First-principles data

compound; space group; theory; result; experimental value
orthorhombic Ca2Co2GeC; Immm, no. 71; r2SCAN; "electrons per atom (filled shells, C 2p) 3.7; band centre from the Fermi level (filled shells, C 2p) -3.24 eV"; -
tetragonal LaTiNbIr2; I-4m2, no. 119; r2SCAN; "unscreened plasma energy of free electrons 3.81 eV; least unscreened plasma energy over polarisations 2.57 eV; lowest plasmon 12.83 eV; sunlight absorbed by an opaque piece 46 %; daylight through a 10 nm film 23 %; width of hyperbolic range 0.00 eV"; -
cubic ScRh3; Pm-3m, no. 221; r2SCAN; formation energy -0.6 eV per atom; formation enthalpy -206.8 kJ/mol (powder, direct synthesis calorimetry)
trigonal CaTa2O6; P-31m, no. 162; r²SCAN shifted to the HSE06 gap; "refractive index at 589 nm (across c) 2.06; refractive index at 589 nm (along c) 1.92"; -
Rb4SrU3O12; Im-3m; r2SCAN; "field gradient Vzz (Rb) 3.11 ×10²¹ V/m²; field gradient's asymmetry (Rb) 0.00; quadrupole coupling size (Rb) 10.0 MHz; highest NQR line (Rb) 5.02 MHz; field gradient Vzz (Sr) 0.00 ×10²¹ V/m²; field gradient Vzz (U) 36.1 ×10²¹ V/m²"; -
hexagonal W2Fe3P; P63/mmc, no. 194; r2SCAN; calculated band gap 0.0 eV; -
tetragonal Ti5WIr4; P4/mmm, no. 123; r2SCAN; "permittivity at 633 nm (ε1) 3.1; permittivity at 633 nm (ε2) 23"; -
monoclinic InWO4Cl; C2/m, no. 12; r2SCAN; "hole mass (along b) 2.9 m_e; hole mass (at 6° from a) 8.7 m_e; hole mass (at 6° from the normal to the ab plane) 18 m_e"; -